Calculated properties

PET-OMat-S (machine-learned potential) predicts that AgIrS2 (space group R3m) has a lowest optical phonon at the zone centre (negative if imaginary) of -31.27 cm⁻¹.
AM05 gives AlSb (aluminium antimonide) (space group No. 205) a formation energy of 0.01 eV/atom. In experiments on AlSb (zincblende, F-43m), the formation enthalpy is -50.2 kJ/mol (300 K).
PET-OMat-S (machine-learned potential) predicts that Zr2Ir3Cd2 (space group No. 166) (uniaxial strain ∥ [1-100]: +2.4%) (remark: without LO-TO splitting) has a highest zone-center phonon frequency of 191 cm-1.
B3PW91 predicts that Cs2PdH4 (space group P42/mnm) (+1.2% uniaxial strain along [001]) has a calculated band gap of 4.61 eV.
HISS predicts that IrPdCuAl (space group No. 216) (remark: without LO-TO splitting) has a highest zone-center phonon frequency of 297 cm-1.
HSE12s+SOC predicts that CaYCd2 (space group No. 225) has a volume of 27.4 Å³/atom.
HSE12s gives Sc9NiPd2 (space group No. 71) a volume of 21.2 Å³/atom.
DFT (PBEsol) gives GaAlP2 (space group P-4m2) (+0.5% biaxial strain in the (001) plane) a lowest optical phonon at the zone centre (negative if imaginary) of 117.7 cm⁻¹, a mean lattice thermal conductivity at 300 K of 45.56 W/(m K), a lattice thermal conductivity across the c axis at 300 K of 48.45 W/(m K), a lattice thermal conductivity along the c axis at 300 K of 39.80 W/(m K) and a mean lattice thermal conductivity at 300 K with a single isotope of each element of 46.63 W/(m K).
hybrid DFT (HSE06) gives Hf2Nb2CN (space group No. 65) (using the Hf2Zr2CN cell parameters) a density of states within about 0.2 eV of the Fermi level of 0.423 states/eV per atom.
PBEsol+SOC gives Ta2FeCoPt4 (space group No. 65) a density of states within about 0.2 eV of the Fermi level of 0.699 states/eV per atom, a largest spin moment on one atom of 2.271 μB and a largest orbital moment on one atom, in size of 0.100 μB.
hybrid DFT (HSE06) predicts that Mg2TiO4 (dimagnesium titanate) (space group No. 164) has a calculated band gap of 6.13 eV.
DFT (r2SCAN) gives L12 Pt3Sn (space group No. 221) ((001) in-plane biaxial strain of -1%) a volume of 16.2 Å³/atom. Experimentally, unstrained Pt3Sn (Pm-3m) has a volume of 16.00 Å³/atom (diffraction).
DFT (PBEsol) predicts that PbCd2S3 (space group No. 44) (uniaxial strain ∥ [001]: +1.5%) (remark: without LO-TO splitting) has a highest zone-center phonon frequency of 285 cm-1.
MACE-MPA-0 (machine-learned potential) predicts that CaBi2O6 (space group No. 162) has a bulk modulus of 80 GPa.
PET-MAD-S 1.6 (machine-learned potential) gives InBF4 (indium(I) tetrafluoroborate) (space group No. 121) a volume of 17.3 Å³/atom. When InBF4 (Pnma) is measured, the volume is 16.09 Å³/atom (diffraction).
hybrid DFT (HSE06) predicts that ordered Ge0.3Si0.7 (space group No. 44) (uniaxial strain ∥ [010]: -0.5%) has a lowest optical phonon at the zone centre (negative if imaginary) of 84.68 cm⁻¹.
DFT (r2SCAN) predicts that Ba2CaB2O6 (space group No. 166) has a formation energy of -3.10 eV/atom.
hybrid DFT (HSE06) gives Li2NaZnF6 (space group No. 87) a calculated band gap of 0.00 eV.
r2SCAN-L gives Mg2PtGaO6 (space group No. 146) a volume of 10.3 Å³/atom.
TM gives ordered Sc0.5Ga0.5N (space group No. 166) (uniaxial [0001] strain of +2%, laterally clamped) a calculated smallest direct gap of 2.710 eV.
DFT (r2SCAN) gives Sc4InC2S (space group No. 187) a density of states within about 0.2 eV of the Fermi level of 0.233 states/eV per atom.
DFT (PBEsol) gives CMo2 (space group No. 164) ((10-10) in-plane biaxial strain of +1.5%) (remark: without LO-TO splitting) a highest zone-center phonon frequency of 627 cm-1.
DFT (PBEsol) predicts that CdIrF6 (space group No. 148) has a transverse speed of sound in a polycrystal of 1.484 km/s and an elastic Debye temperature of 203.2 K.
MACE-MPA-0 (machine-learned potential) gives Al4TiGeO10 (space group Amm2) a shear modulus (Hill average) of 95.18 GPa, a Young's modulus (Hill average) of 244.1 GPa, a Poisson's ratio (Hill average) of 0.282, a longitudinal speed of sound in a polycrystal of 8.964 km/s, a transverse speed of sound in a polycrystal of 4.939 km/s and an elastic Debye temperature of 752.4 K.